Computed values

Task: estimate the GGA-PBEsol result for AlSb [Cmcm] (-1.5% uniaxial strain along [010]).
Answer: average volume per atom 22.8 Å³/atom
Experiment gives unstrained AlSb (F-43m) a volume of 28.86 Å³/atom (diffraction).

Q: What does GGA-PBE give for tetragonal Mn₆N₂PdRu [P4/mmm] ((001) plane strained biaxially by +1.5%, remaining dimensions unchanged) (remark: doubtful)?
A: The net magnetization is 1.26 μB/atom.

Q: What does B3PW91 give for trigonal Si₂Sn [P-3m1]?
A: The theoretical smallest direct gap is 0.889 eV.

Task: estimate the PBEsol+D3 result for alpha-NaS.
Answer: theoretical smallest direct gap 1.589 eV

Task: estimate the PBEsol+D3(BJ) result for tetragonal Bi₂O₂Se [I4/mmm] (-2.4% strain along the [001] axis, no transverse cell relaxation).
Answer: E_strain 4.828 meV per atom and uniaxial stress σ (positive in tension) -3.653 GPa

Task: estimate the GGA-PBEsol result for Hf4Al2CO [P-3m1].
Answer: E_f -1.05 eV atom⁻¹

Q: What does PET-OMat-S (machine-learned potential) give for monoclinic As₃Ga₃In₄Sb₄ [Cm] (remark: without LO-TO splitting)?
A: The highest-frequency Γ mode without LO–TO splitting is 220 1/cm.

Task: estimate the GGA-PBE result for rhombohedral Ge₅Si₄Sn [R3m].
Answer: unit-cell parameter a 4.042 angstrom, lattice parameter c 49.64 angstrom, D_calc 4.215 g/cm3, ⟨dNN⟩ 2.441 angstrom, shortest Sn–neighbor distance in the first coordination shell 2.572 angstrom and maximum distance from Sn to its first-shell neighbors 2.676 angstrom

Q: What does MS2 give for a two-dimensional (2D) nanosheet of Se₂SnTe₂Zr (biaxial in-plane strain ε = +1.2%)?
A: The theoretical bandgap energy is 0.00 eV.

Task: estimate the PET-OMAD-S (machine-learned potential) result for α-Ti (+2.25% [0001] uniaxial strain) (remark: without LO-TO splitting).
Answer: highest-frequency Γ mode without LO–TO splitting 196 1/cm

Task: estimate the DFT-LDA result for a two-dimensional (2D) nanosheet of GeSe.
Answer: E_vac − E_CBM 3.59 eV

Task: estimate the GGA-PBE result for tetragonal Co₄Ge₁₂InTm₇ [P4/m] (remark: 4f levels left out).
Answer: theoretical band gap on the k-point mesh, which may exceed the true gap (0 if below 0.1 eV) 0.00 eV